Calculated properties

[PBE+D3(BJ)] monoclinic S1 Se2 (C2) (remark: doubtful): volume per atom = 24 A^3/atom
[PBE] alpha-LiAlO2 (R-3m): calculated VBM–CBM gap = 6.1 eV
[TPSS] cubic aluminum antimonide (110), 6.5 Å film: workfunction = 5.0 eV [lab value: work function 4.86 eV ((110) face)]
[HSE06@PBE] monoclinic ZrO2 (P21/c): calculated minimum direct band gap = 5.612 eV [lab value: smallest direct gap 5.3 eV (monoclinic, electron energy loss spectroscopy)]